CaPtSn2 (space group P2_1/m, monoclinic) | DFT-r2SCAN | permittivity at 633 nm (ε1) 2.4 | permittivity at 633 nm (ε2) 13
AuTiZn (space group P-62m, hexagonal) | DFT-r2SCAN | mean Bader basin volume (Ti) 11.1 Å³ | mean Bader basin volume (Au) 22.9 Å³ | mean Bader basin volume (Zn) 14.3 Å³
BaBiCaI (space group R-3m, rhombohedral) | r²SCAN+rVV10 | electron mass (in the ab plane) 0.55 m_e | electron mass (along c) 0.63 m_e
C6H10BaNiO11 (space group Cc, monoclinic) | r²SCAN+U+rVV10 | volume 10 Å³/atom [experiment: volume 10.39 Å³/atom (294 K, diffraction)]
BiCl6CsV (space group P312, trigonal) | r²SCAN+U+rVV10 | field gradient Vzz (Cl) -7.92 ×10²¹ V/m² | field gradient's asymmetry (Cl) 0.76 | quadrupole coupling size (Cl) 15.6 MHz | highest NQR line (Cl) 8.54 MHz
Cd2MnSe3 (space group Cc, monoclinic) | r²SCAN+rVV10 | volume 27 Å³/atom
Mg2Rh3Sn (space group Cmmm, orthorhombic) | DFT-r2SCAN | mean Bader basin volume (Mg) 5.2 Å³ | mean Bader basin volume (Rh) 21.9 Å³ | mean Bader basin volume (Sn) 15.6 Å³
CrO8P2Y (space group P-3m1, trigonal) | r²SCAN with spin–orbit coupling | orbital moments (spins along a, Cr) -0.028 μB | orbital moments (spins along [0.50 1 −0.01], Cr) -0.028 μB
BaCr2FeO8 (space group C2/m, monoclinic) | r²SCAN+U | electron mass (along b) 1.1 m_e | electron mass (at 2° from the normal to the bc plane) 1.9 m_e | electron mass (at 2° from c) 3.9 m_e
Ba6Co25S27 (space group P-1) | r²SCAN shifted to the HSE06 gap | refractive index at 589 nm (at 25° from a) 2.87 | refractive index at 589 nm (at 9° from b) 3.26 | refractive index at 589 nm (at 24° from c) 3.27
UTiO5 (space group C2/c) | DFT-HSE06 | calculated band gap 3.5 eV
CsH5Rb4 (space group Immm, orthorhombic) | r²SCAN+rVV10 | mean Bader basin volume (Cs) 41.4 Å³ | mean Bader basin volume (Rb) 32.0 Å³ | mean Bader basin volume (H) 20.7 Å³